Computed values

Zn3In2Se6 [R3], +1.5% uniaxial strain along [11-20] | r²SCAN | volume 25.9 A^3/atom
BaBiBS4 [C2/m] | PET-OMAD-S (machine-learned potential) | enthalpy of formation -0.96 eV atom⁻¹
PdV2AsTe [P21/m] | AM05 | theoretical Eg 0.00 eV
NiSeO3 [Pnma], -1.5% biaxial strain parallel to (001) | r²SCAN (remark: not the ground state) | max. atomic spin moment ms 1.699 Bohr magnetons | elastic strain energy 2.969 meV per atom | mean in-plane stress σ∥ (positive = tensile) -2.954 GPa; vs measured: unstrained NiSeO3 (Pnma): ordered moment 2.11 μB (for Ni, 2.3 K, neutron powder diffraction)
BiSF [P6_3mc], lattice parameters set to BiSeF values | optB88-vdW | elastic stiffness c33 9.57 GPa | elastic stiffness c44 6.84 GPa | Poisson's ratio (Hill) 0.274 | longitudinal sound speed in the polycrystalline material 2.404 km s⁻¹ | transverse sound velocity vt of the polycrystalline aggregate 1.342 km s⁻¹ | ΘD (elastic) 153.5 K
MoCu3 [Fm-3m] | TM | density of states within about 0.2 eV of the Fermi energy 0.738 states/eV per atom | mean Fermi speed 2.677 10⁵ m/s
TiW2AlC2 [P6_3/mmc], +3% biaxial strain parallel to (0001) | r²SCAN | volume 12.6 A^3/atom
Hg3Zn5S5Se3 [P3m1] | MACE-MPA-0 (machine-learned potential) (remark: without LO-TO splitting) | maximum zone-center phonon frequency (no LO-TO splitting) 302 cm-1
SrY2Cl8 [P4/mmm] | GGA-PBEsol | lowest optical phonon frequency at Γ (imaginary shown as negative) -51.49 cm-1
Al5As2Sb3 [R-3m], ε_[0001] = +1%, uniaxial | PET-OMat-S (machine-learned potential) | volume 21.6 A^3/atom
K2NiF4-type Ca2SiO4, 8 GPa | HSE | volume 10.2 A^3/atom; vs measured: Ca2SiO4 (P21/c) at ambient pressure: volume 12.24 Å³/atom (diffraction)
Y3Pt4As4 [Immm], lattice parameters set to Y3Ni4As4 values | HSE | theoretical Eg 0.00 eV